Simulation summary

Crystal	Symmetry	System	expt.	Theory	Result
BaMnAs$_{2}$	I4/mmm	under 1.5 GPa pressure	-	r²SCANh	calculated band gap 0.00 eV
silicon dioxide	P2$_{1}$2$_{1}$2$_{1}$	under biaxial strain of -1% in the (001) plane	unstrained SiO2 (P212121): volume = 15.57 Å³/atom (diffraction)	Tersoff (force field)	volume 15.1 Å³/atom
VGaF$_{3}$	Pm$\bar{3}$m	under biaxial strain of +2% in the (001) plane	-	r²SCAN0	net magnetic moment 0.00 μB/atom
InAuSn	I4/mmm	-	-	r2SCAN	density of states within about 0.2 eV of the Fermi level 0.419 states/eV per atom
CaPd$_{2}$SiP	I4mm	under uniaxial strain of -1% in the [100] direction	-	PBEsol	volume 16.5 Å³/atom
In$_{3}$GaP$_{4}$O$_{16}$	C2	-	-	HSE06	density 5.842 g/cm³; mean distance to the nearest neighbour 1.724 Å; lattice constant a 9.051 Å; lattice constant b 10.78 Å; lattice constant c 6.227 Å; β of the conventional cell 132.0 °
Au$_{3}$Ag$_{7}$	C2/m	-	-	r2SCAN	formation energy -0.06 eV/atom
HgSnS2	Amm2	-	-	r²SCAN+rVV10	formation energy -0.28 eV/atom
Sn$_{2}$Ge$_{2}$SeTe$_{3}$	I4/mmm	-	-	r2SCAN	lattice constant a 6.088 Å; lattice constant c 12.23 Å; density 6.185 g/cm³; mean distance to the nearest neighbour 3.009 Å
Ta$_{2}$Fe$_{3}$Ni$_{4}$	C2/m	-	-	PBEsol	formation energy -0.16 eV/atom
InGa3Al4As8	C2	-	-	PET-MAD-S 1.6 (machine-learned potential)	formation energy -0.51 eV/atom
FeNi$_{3}$	I4/mmm	lattice fixed to that of FePd$_{3}$	-	PBEsol	orbital moment of the most magnetic element 0.077 μB